Simulation summary

When Na2H11PO8 (space group Pmn2_1) (+1.5% uniaxial strain along [100]) is calculated with CAM-B3LYP, the calculated smallest valence-to-conduction band gap at the same k-point is 10.35 eV.
We ran RPA@r2SCAN on GaCuPtSc (space group F-43m) and found that its enthalpy of formation is -0.73 eV/atom.
When Ni7PtGe4 (space group P-3m1) is calculated with HSE06 hybrid DFT, the atomic volume is 11.9 Å^3/atom.
We ran DFT (PBEsol) on SnMn3 (space group P6_3/mmc) (+2.4% shear strain between [0001] and [1-100]) and found that its average distance from each atom to its closest neighbor is 2.492 angstrom, its smallest first-neighbour distance of manganese is 2.427 angstrom and its longest Mn–neighbour distance in the first coordination sphere is 2.940 angstrom.
When Cs2KInF4 (space group Cm) is calculated with SevenNet-0 (machine-learned potential), the enthalpy of formation is -2.42 eV/atom.
We ran LAK on PbHg2ZnTe4 (space group R3m) and found that its electron band mass is 0.11 m0.
When BiNa2Rb (space group Pmmn) is calculated with DFT (PBEsol), the enthalpy of formation is -0.37 eV/atom.
When GaS (space group R-3m) is calculated with mBEEF, the calculated band gap Eg is 2.28 eV. Experiment gives GaS (3-layer polytype, R-3m) a band gap of 2.55 eV (film, room-temperature photoluminescence).
When Zn3Pd2Y (space group P6/mmm) is calculated with HSE06 hybrid DFT (remark: without LO-TO splitting), the highest Γ-point phonon frequency is 252 1/cm.
We ran r2SCAN+D3(BJ) on Nb3VSe10 (space group Pm) (-1% biaxial strain in the (001) plane) and found that its a is 8.054 angstrom, its cell length b is 4.860 angstrom, its lattice parameter c is 9.085 angstrom, its density is 5.229 g/cc, its average distance from each atom to its closest neighbor is 2.366 angstrom and its smallest first-neighbour distance of niobium is 2.276 angstrom.
When Co3Fe5 (space group I4/mmm) is calculated with r2SCAN meta-GGA, the enthalpy of formation is -0.19 eV/atom.
When NiFeF6 (space group R-3) (on the lattice of FePdF6) is calculated with HSE06 hybrid DFT (remark: doubtful: the cells may be in different spin or electronic states, so their differences needn't come from the stated change), the net magnetic moment μ is 0.75 μ_B/atom.
When ZrPd5Ga (space group P4/mmm) (-1% uniaxial strain along [001]) is calculated with r2SCAN+SOC, the atomic volume is 16.1 Å^3/atom.
When RuMnHf4 (space group Pmmn) is calculated with DFT (PBEsol), the electronic density of states near the Fermi level (within about 0.4 eV) is 0.710 states/eV per atom.
When Co2RhSc3 (space group I4/mmm) (I4/mmm order with 67% unlike pairs) is calculated with rMS-RPBEl (remark: doubtful: it includes the strain energy of another functional's geometry), the enthalpy of formation is -0.54 eV/atom.
When In2Au4Ca (space group I4/mmm) (-2% biaxial strain in the (100) plane) is calculated with HSE06 hybrid DFT, the electronic density of states near the Fermi level (within about 0.2 eV) is 0.264 states/eV per atom.